SnHgS2 (P3m1), at 2 GPa; SCAN; V/N 28 Å3/atom
SnGeCSi₅ (P222, No. 16), ε_[001] = -1.5%, uniaxial; PET-MAD-S 1.6 (machine-learned potential); V/N 19 Å3/atom
GaSc3N4 (Imm2); DFT-r2SCAN; E_form -1.6 eV atom⁻¹
Mg₂ZrAu (I4/mmm, No. 139), fixed Mg₂ZrCu cell; DFT-r2SCAN; N(E) within ~0.2 eV of EF 0.588 states/eV per atom
Hf₃VN (Pm3̄m, No. 221), fixed Hf₃TaN cell; DFT-r2SCAN (remark: doubtful); N(E) within ~0.2 eV of EF 0.700 states/eV per atom; maximum local spin moment 0.001 Bohr magnetons; spin polarization near the Fermi level -22.08 %
FeCo₂Pt₅ (Cmmm, No. 65); SevenNet-0 (machine-learned potential); bulk modulus 210 GPa
Ba3SrSn2O6 (P-3m1); DFT-PBEsol; orientationally averaged effective hole mass (harmonic average) 0.835 m_e
Li₂TaNbO₆ (R3, No. 146); DFT-PBEsol; orientationally averaged effective hole mass (harmonic average) 2.033 m_e
CrSb₂ (Pnn2, No. 34), ε_[100] = +2%, uniaxial; PET-OMat-S (machine-learned potential); V/N 24 Å3/atom; vs lab value: unstrained CrSb2 (Pnnm): volume 22.59 Å³/atom (diffraction)
V5MoFe4 (P4/mmm); rVV10; Poisson's ratio (Voigt–Reuss–Hill average) 0.342; longitudinal wave velocity of the polycrystalline aggregate 6.360 km/s; shear sound speed (polycrystalline) 3.119 km/s; Debye temperature from elastic constants 447.8 K
La₄BiS₇ (P4̄m2, No. 115); DFT-HSE06; V/N 24 Å3/atom
InSnP (I4mm, No. 107); RPA@r2SCAN (remark: doubtful: it includes the strain energy of another functional's geometry); E_form 0.1 eV atom⁻¹